Q: What does r2SCAN+rVV10 give for orthorhombic FeTaP (space group Pnma, no. 62)?
A: The density is 12.00 g/cm³, the formation energy with respect to competing phases is -68 meV atom⁻¹, the crystal binding energy relative to isolated atoms is 6.37 eV/atom and the DOS at the Fermi level is 0.23 per eV per atom.

Task: estimate the r2SCAN+rVV10 result for orthorhombic Cd3Mg2Se5 (space group Cmc21, no. 36).
Answer: volume 27.4 Å3/atom

Q: What does DFT (r2SCAN) give for Dy2ThRu (space group Pnma) (remark: 4f moments left out)?
A: The magnetic moment per atom is 0.00 μB/atom.

Q: What does RPBE give for the orthorhombic Sn2CuCoSc2 (011) surface (space group Pmc21, no. 26)?
A: The DFT-RPBE adsorption energy E_ads of C is 1.12 eV.

Q: What does DFT-LDA give for the triclinic Zr5KTe10 (01-1) surface (space group P-1, no. 2)?
A: The work function is 3.45 eV.

Task: estimate the DFT (r2SCAN) result for the orthorhombic Ga2PdZr (103) surface (space group Pnma, no. 62).
Answer: surface energy γ 1.67 J m-2

Q: What does DFT (r2SCAN) give for the (20-1) surface of LiTi2S4 (space group C2/m)?
A: The work function is 5.01 eV.

Task: estimate the hybrid DFT (HSE06) result for monoclinic LiGeTaO5 (space group C2/c, no. 15).
Answer: volume 12.6 Å3/atom
As measured, LiGeTaO5 (C2/c) has a volume of 12.53 Å³/atom (293 K, diffraction).

Task: estimate the DFT (r2SCAN) result for monoclinic Co2TaB2 (space group C2/m, no. 12).
Answer: bulk modulus 233 GPa

Task: estimate the DFT (r2SCAN) result for hexagonal HfTe (space group P-6m2, no. 187).
Answer: bulk modulus 108 GPa

Q: What does r2SCAN+rVV10 give for orthorhombic TbSeO3Cl (space group Pnma, no. 62) (remark: 4f moments left out)?
A: The magnetic moment per atom is 0.00 μB/atom.

Task: estimate the r2SCAN+rVV10 result for defect chalcopyrite mercury gallium selenide.
Answer: density 6.10 g/cm³ and crystal binding energy relative to isolated atoms 3.11 eV/atom
In experiments on HgGa2Se4 (I-4), the density is 6.1 g/cm³ (direct experimental density, not x-ray).

Q: What does r2SCAN+rVV10 give for the (01-18) surface of CdGaSbTe (space group R3m)?
A: The surface energy γ is 0.49 J m-2.

Task: estimate the DFT (r2SCAN) result for orthorhombic In3Zr2Mg (space group Cmmm, no. 65).
Answer: formation energy -0.40 eV/atom

Task: estimate the DFT (r2SCAN) result for cubic Ni21Nb2B6 (space group Fm-3m, no. 225) (non-spin-polarized).
Answer: formation energy -0.31 eV/atom

Q: What does DFT (r2SCAN) give for rhombohedral Cr3V3Ge2 (space group R32, no. 155)?
A: The formation energy is -0.21 eV/atom.

Task: estimate the DFT (r2SCAN) result for triclinic In8RuP7F48 (space group P-1, no. 2).
Answer: bulk modulus 15 GPa

Q: What does DFT (r2SCAN) give for hexagonal Zn2Ca (space group P63/mmc, no. 194)?
A: The formation energy is -0.30 eV/atom.
In experiments on Zn2Ca (Imma), the formation enthalpy is -22.5 kcal/mol (298 K).

Q: What does r2SCAN+rVV10 give for tiemannite (mercuric selenide) (face: (2 1 0))?
A: The average surface energy of the equilibrium crystal shape is 0.28 J m-2, the relative area of the most exposed facet family in the Wulff construction is 54 %, the ECS flatness is 1, the crystal elongation from the Wulff construction is 1, the equilibrium morphology sphericity is 0.938 and the formation energy ΔEf for a 5 nm crystallite is -0.164 eV/atom.

Q: What does DFT (r2SCAN) give for rhombohedral Ga7Te10 (space group R32, no. 155) (temperature: 300)?
A: The lattice thermal conductivity along the most conductive direction at 300 K (BTE, r2SCAN) is 1.85 W/(m K), the mean κ_lat at 300 K with no phonon–isotope scattering (r2SCAN phonon BTE) is 1.41 W/(m K), the four-phonon (4ph) share of scattering among the phonons responsible for heat transport at 300 K from the Peierls–Boltzmann equation in r2SCAN is 13.7 %, the Λ at κ_cum/κL = 0.5 (r2SCAN phonon BTE, 300 K) is 113.6 nm, the lattice thermal conductivity κa at 300 K from r2SCAN BTE calculations is 1.17 W/(m K) and the BTE-calculated b-direction phonon thermal conductivity κph at 300 K in r2SCAN is 1.17 W/(m K).

Q: What does hybrid DFT (HSE06) give for orthorhombic AlTeI (space group Pnma, no. 62)?
A: The magnetic moment per atom is 0.00 μB/atom.

Q: What does r2SCAN+U+rVV10 give for perovskite CrInO3?
A: The magnetic moment per atom is 0.00 μB/atom.

Q: What does r2SCAN+rVV10 give for the orthorhombic Bi2Ca3O7 (010) surface (space group Cmc21, no. 36)?
A: The surface energy γ is 0.83 J m-2.

Task: estimate the a fit to the RPA's screening (on r2SCAN's bands) result for triclinic Ti2BaNa4Si10B2O30 (space group P-1, no. 2).
Answer: inverse screening radius 1.36 Å⁻¹